Calculated properties

1. NbV2Al (I4/mmm): PET-OMat-S (machine-learned potential) formation energy from the elements -0.11 eV/atom
2. InN (P-6m2): PET-OMAD-S (machine-learned potential) (remark: without LO-TO splitting) maximum zone-center phonon frequency (no LO-TO splitting) 303 cm^-1 [measured: InN (F-43m): highest zone-centre phonon 457 cm⁻¹ (film, Raman scattering)]
3. MgB2GeO6 (R-3), +4.5% biaxial strain in the (11-20) plane, other dimensions held: r2SCAN+rVV10 E_strained − E_unstrained 38.68 meV per atom, average in-plane stress (tensile positive) 14.16 GPa
4. ordered Ga0.2Al0.8N (I4/m), [001] axis strained uniaxially by +1%: GW (G0W0@r2SCAN) calculated VBM–CBM gap 5.09 eV